First-principles data

PET-OMat-S (machine-learned potential) run on RbTiPBr2 (P-6m2) finished: elastic stiffness c44 = 17.84 GPa, Poisson's ratio (Voigt–Reuss–Hill average) = 0.371
MACE-MPA-0 (machine-learned potential) run on FeNiZnSn (No. 99) (remark: doubtful: it relaxed to a cell whose proportions differ from the given one's by over 8%) finished: elastic stiffness c44 = 58.56 GPa, Poisson's ratio (Voigt–Reuss–Hill average) = 0.360
DFT (PBE) run on cubic Na3SbSe4 (No. 217) (remark: doubtful) finished: elastic stiffness c44 = 3.03 GPa, polycrystalline transverse sound velocity = 1.101 km/s, Debye temperature (elastic) = 123.3 K
DFT (PBEsol) run on WP2 (No. 187) finished: elastic stiffness c44 = 85.20 GPa, Poisson's ratio (Voigt–Reuss–Hill average) = 0.276, polycrystalline longitudinal elastic wave velocity vl = 5.699 km/s, polycrystalline transverse sound velocity = 3.168 km/s, Debye temperature (elastic) = 415.4 K; vs experiment: WP2 (orthorhombic Cmc2_1, Cmc21): Debye temperature 564 K (single crystal, calorimetric, heat capacity)
PET-MAD-S 1.6 (machine-learned potential) run on PbSiGe2 (No. 160) finished: elastic stiffness c44 = 25.89 GPa
SevenNet-l3i5 (machine-learned potential) run on Ga4AlIn3Sb8 (R3m) finished: elastic stiffness c44 = 13.77 GPa, highest phonon frequency at q = 0 for the cell used in the calculation = 260.9 cm⁻¹, alloy formation enthalpy from the R3m parent compounds GaAlSb2 and GaInSb2 = 0.745 meV per atom, Poisson's ratio (Voigt–Reuss–Hill average) = 0.297, estimated Vickers hardness (empirical correlation) = 2.332 GPa, polycrystalline longitudinal elastic wave velocity vl = 3.208 km/s
DFT (PBEsol) run on Sn2PbO4 (No. 135) finished: elastic stiffness c44 = 18.86 GPa, highest phonon frequency at q = 0 for the cell used in the calculation = 527.5 cm⁻¹, alloy formation enthalpy from the P42/mbc parent compounds Pb3O4 and Sn3O4 = 217.9 meV per atom, Poisson's ratio (Voigt–Reuss–Hill average) = 0.368
PET-MAD-S 1.6+D3(BJ) (machine-learned potential) run on Mg2AsBr (No. 160) finished: elastic stiffness c44 = 11.68 GPa
PET-MAD-S 1.6 (machine-learned potential) run on SnGeSeTe (No. 160) finished: elastic stiffness c44 = 27.25 GPa, Poisson's ratio (Voigt–Reuss–Hill average) = 0.225, polycrystalline longitudinal elastic wave velocity vl = 2.978 km/s, polycrystalline transverse sound velocity = 1.774 km/s, Debye temperature (elastic) = 191.5 K
SevenNet-l3i5 (machine-learned potential) run on BaCa2F6 (P-3m1) finished: elastic stiffness c44 = 36.13 GPa
SevenNet-0 (machine-learned potential) run on MnFePdNi (No. 99) finished: elastic stiffness c44 = 51.89 GPa, Poisson's ratio (Voigt–Reuss–Hill average) = 0.279, polycrystalline longitudinal elastic wave velocity vl = 4.212 km/s, polycrystalline transverse sound velocity = 2.334 km/s, Debye temperature (elastic) = 328.8 K
MACE-MPA-0 (machine-learned potential) run on CdZnNCl (No. 160) finished: elastic stiffness c44 = 2.07 GPa